At the GFN1-xTB (tight binding) level, ordered Ga0.5Al0.5As in #156 shows a K0 of 61 GPa.
According to PBE, Sn in #206 has a DOS near EF (about ±0.2 eV) of 0.318 states/eV per atom and an energy difference ΔE relative to the diamond-type (A4) structure of 84.51 meV per atom.
At the MACE-MPA-0 (machine-learned potential) level, Sc2GaP3 in #187 shows a ΔHf of -0.85 eV atom⁻¹.
According to PBE, zinc-blende BP in F-43m has a polycrystalline shear modulus in the Voigt-Reuss-Hill approximation of 161.7 GPa, a Hill-averaged Young's modulus of 364.4 GPa, a second-order elastic constant C11 of 339.7 GPa, a second-order elastic constant C12 of 74.02 GPa and a second-order elastic constant C44 of 184.4 GPa. Measurements on it find a shear modulus of 157 GPa (polycrystal, derived from nanoindentation modulus and X-ray bulk modulus), a Young's modulus of 362 GPa (polycrystal, nanoindentation), a C11 of 354 GPa (single crystal, picosecond interferometry at room temperature), a C12 of 100 GPa (293 K) and a C44 of 190 GPa (single crystal, picosecond interferometry at room temperature).
According to PBEsol, Mo6PbSe4S4 in P-1 (+1% biaxial strain in the (001) plane) (remark: doubtful: the average over energy may be far from the value at the Fermi level itself, and can even change the other way) has a DOS near EF (about ±0.4 eV) of 0.453 states/eV per atom.
At the PBE+D3(BJ) level, SnCdO2 in P4mm (on the lattice of SnZnO2) shows a CBM effective mass of 0.34 mₑ.
According to PET-OMAD-S (machine-learned potential), ordered AlP0.5As0.5 in #160 (remark: without LO-TO splitting) has a highest-frequency Γ mode without LO–TO splitting of 412 1/cm.
At the MACE-MPA-0 (machine-learned potential) level, LaIr3Ge2 in #191 (-1.5% uniaxial strain along [1-100]) shows a minimum optical phonon frequency ω_min at the Γ point (imaginary modes negative) of 44.08 1/cm.
At the r²SCAN+D3(BJ) level, ordered Sc0.25Al0.25Ga0.5N in #6 shows a mean electronic dielectric constant ε∞ of 5.468.
At the PBE level, ordered In0.2Ga0.8P in #44 (+1.5% uniaxial strain along [100]) shows a CBM effective mass of 0.08 mₑ.
At the PBE level, PVO3 in #99 (at 5 GPa) shows a net magnetization of 0.24 Bohr magnetons per atom.
At the GFN1-xTB (tight binding) level, ordered W0.25Mo0.75S0.75Se1.25 in #156 (-3.6% biaxial strain in the (0001) plane, other dimensions held) (remark: doubtful: it relaxed to a cell whose proportions differ from the given one's by over 8%) shows a calculated lowest direct band-gap energy E_dir of 1.133 eV.
According to SevenNet-l3i5+D3(BJ) (machine-learned potential), ordered Y3Ta0.5Nb0.5O7 in #12 (-1.5% biaxial strain in the (010) plane) has an atomic volume of 13.1 Å³/atom.
According to PBEsol, BiRuO3 in #161 (+3% biaxial strain in the (0001) plane, other dimensions held) has a DOS near EF (about ±0.2 eV) of 0.694 states/eV per atom, a strain energy Es of 30.26 meV per atom and a mean biaxial stress (tension positive) of 13.15 GPa.
According to PBEsol, K6ZnS4 in #186 (-0.75% uniaxial strain along [11-20]) has a unit-cell parameter a of 9.703 Å, a c of 7.594 Å, a density ρ of 2.308 g/cc, a mean nearest-neighbour distance of 2.791 Å, a shortest center-to-vertex distance in the Zn coordination polyhedron of 2.393 Å and a distance from Zn to its farthest first-shell neighbor of 2.403 Å. In experiments on unstrained K6ZnS4 (P63mc), a = 9.779, c = 7.623 Å (powder X-ray diffraction).
At the rev-vdW-DF2 level, hexagonal Ge2Sb2Te5 (at 1.5 GPa) shows an atomic volume of 29.1 Å³/atom.
At the LDA level, CaCdAsI in P-6m2 shows an atomic volume of 31.9 Å³/atom.
According to PBE, MgNb3 in #223 (remark: doubtful: it includes the strain energy of another functional's geometry) has a ΔHf of 0.27 eV atom⁻¹.
At the PBE+D3(BJ) level, AuSbBiCl in #156 shows an atomic volume of 25.3 Å³/atom.
At the r2SCAN level, Cs2PbSe3 in C2/m (on the lattice of Cs2SnSe3) shows a calculated lowest direct band-gap energy E_dir of 1.353 eV.
According to GW (G0W0 from LDA), tetragonal PbTiO3 in #99 (+3% biaxial strain in the (110) plane, other dimensions held) has a calculated energy gap of 3.28 eV.
According to SevenNet-0 (machine-learned potential), Pb2SnHf3O9 in #164 has a minimum optical phonon frequency ω_min at the Γ point (imaginary modes negative) of -161.4 1/cm.
At the PBE+U level, NiTi2As2O10 in #14 shows a net magnetization of 0.13 Bohr magnetons per atom.
According to PBE, InScN2 in R3m has a second-order elastic constant C13 of 81.22 GPa, a second-order elastic constant C33 of 221.9 GPa, a second-order elastic constant C44 of 40.26 GPa, a ν (Hill average) of 0.337, a longitudinal acoustic velocity (polycrystalline average) of 6.193 km s⁻¹ and a vt (polycrystal) of 3.071 km s⁻¹.